Simulation summary

Formula & Symmetry & System & Method & Remark & Result & experiment \\
\hline
fcc elemental ruthenium & - & - & CHGNet 0.3.0 (machine-learned potential) & - & G_VRH 43.85 GPa; Hill-averaged Young's modulus 125.1 GPa; elastic stiffness coefficient c11 303.6 GPa; elastic stiffness coefficient c12 273.9 GPa; elastic stiffness coefficient c44 86.94 GPa; νH 0.426 & Ru (hcp, P63/mmc): Young's modulus 413.8 GPa, Poisson's ratio 0.25 (298 K, annealed); Ru (hexagonal, P63/mmc): shear modulus 170 GPa (293 K) \\
hafnium niobium oxide (Hf₃NbO₈) & Cmmm & - & DFT (PBEsol) & - & density of states N(E) averaged over approximately EF ± 0.4 eV 0.402 states/eV per atom & - \\
cobalt palladium silicide (CoPdSi) & P-62m & FM spin arrangement & DFT-LDA & - & magnetic moment per atom 0.0 μ_B/atom & - \\
ordered GaTe₀.₂₅Se₀.₇₅ & P3m1 & at 2 GPa & PBEsol+D3(BJ) & doubtful & effective mass of electrons 0.08 mₑ & - \\
gallium aluminum oxide (GaAlO₃) & Cm & -1% (010) biaxial strain & HSE06@PBE & - & computed band gap Eg 4.9 eV & GaAlO3 (alloy, R-3c): band gap 6.45 eV (film, XPS energy-loss onset) \\
LaIn₃ intermetallic & Pm-3m & - & WC & doubtful & Fermi-surface average of vF 5.842 10⁵ m/s & - \\
SrZnF4 & Cmc21 & on the lattice of BaZnF4 & DFT (PBEsol) & - & effective mass of electrons 0.52 mₑ & - \\
ordered Hg₀.₅Zn₀.₅Te & R3m & +3% (0001) biaxial strain & PET-OMAD-S (machine-learned potential) & - & cell volume per atom 32 Å3/atom & - \\
NaO₂SV & P4/mmm & - & DFT (PBE) & - & formation energy per atom -1.7 eV per atom & - \\
GeO₈SiSn₂ & Pmmm & (001) in-plane biaxial strain of +2%, no out-of-plane cell relaxation & rigid-ion Morse (force field) & - & strain energy Es 15.75 meV atom⁻¹; average in-plane stress (σxx + σyy)/2 (tensile > 0) 11.52 GPa & - \\
aluminium nitride & - & - & SevenNet-0+D3(BJ) (machine-learned potential) & - & bulk modulus 199 GPa & bulk modulus 202 GPa (wurtzite) \\
Se₅Te & C2 & -1.5% (010) biaxial strain & PBE+D3(BJ) & - & longest Te–neighbour distance in the first coordination sphere 2.654 Å; strain perpendicular to the (010) plane 1.528 % & - \\
GeS₂Se₂Sn & - & ultrathin sheet & DFT (PBE) & doubtful & electron affinity (EA) 5.8 eV & - \\
In2GaAlS6 & R3 & R3 order with 100% unlike pairs & PET-OMat-S (machine-learned potential) & - & cell volume per atom 20 Å3/atom & - \\
As₂S₆SnTl₂ & P-3 & -2.4% (0001) biaxial strain & HSE06@PBE & - & computed min. direct gap 2.039 eV & unstrained As2S6SnTl2 (P-3): optical gap 1.68 eV (at an unstated temperature, by diffuse reflectance) \\
La2YScO6 & P3m1 & - & DFT (PBE) & - & mass density 5.744 g/cm³; nearest-neighbor distance averaged over all atoms 2.264 Å; cell parameter a 3.769 Å; lattice constant c 11.93 Å; ⟨dNN⟩ (Sc site, 4-fold coordination) 2.147 Å & - \\